DFT results

Calculations on the (10-10) surface plane of TlBiTe2 [No. 166] (film thickness 6.6 Å) with PBE yield an electron affinity of 4.27 eV.

With HSE06@PBE, we obtain for the (110) surface plane of Ba2YNbO6 [No. 225] (film thickness 5.9 Å) an electron affinity of 2.47 eV.

Calculations on a sheet of BiSbSeTe2 with PBE (remark: doubtful) yield an electron affinity of 4.51 eV.

Calculations on the (11-20) surface plane of Sn4PbS3Te2 [No. 160] (film thickness 8.6 Å) with PBEsol yield an electron affinity of 3.69 eV.

Calculations on the (010) surface of In2GaAl2P5 [Cm] (4.0 Å film) with PBE yield an electron affinity of 3.66 eV.

With HSE06@PBE, we obtain for the (110) surface plane of sphalerite (ZnS) (film thickness 17.1 Å) an electron affinity of 3.34 eV. Experimentally, it has an electron affinity of 3.8 eV ((110) face, photoemission ionisation energy minus band gap).

With PBE, we obtain for a (110) film of InSb (ca. 12 Å thick, outermost antimony exchanged for phosphorus) an electron affinity of 4.48 eV.

Calculations on the (11-20) surface plane of Sn4C3Ge [No. 156] (film thickness 7.5 Å) with PBE yield an electron affinity of 4.23 eV.

Calculations on the (11-20) surface plane of GeSi2 [No. 156] (7.9 Å layer with hydrogen surface passivation) with LDA yield an electron affinity of 3.63 eV.

Calculations on a sheet of W2MoS4Se2 with PBEsol yield an electron affinity of 3.79 eV.

Calculations on the (100) surface plane of ordered Hf0.5Ti0.5O2 [No. 31] (film thickness 3.9 Å) with PBE yield an electron affinity of 3.29 eV.

Calculations on the (100) surface plane of ordered In0.4Al0.6P [No. 44] (film thickness 8.0 Å) with PBE yield an electron affinity of 4.17 eV.

With HSE06@PBE, we obtain for a sheet of 2H-WTe2 (3-layer) an electron affinity of 3.42 eV.

With HSE06, we obtain for the (010) surface plane of In2GaSb3 [No. 44] (film thickness 13.5 Å) an electron affinity of 3.88 eV.

With HSE06@PBE, we obtain for the (11-20) surface plane of ordered CaZnS1.5Se0.5 [No. 156] (film thickness 6.3 Å) an electron affinity of 2.56 eV.

Calculations on the (010) surface plane of In3Al2GaP3As3 [No. 8] (film thickness 6.1 Å) with revPBE yield an electron affinity of 4.53 eV.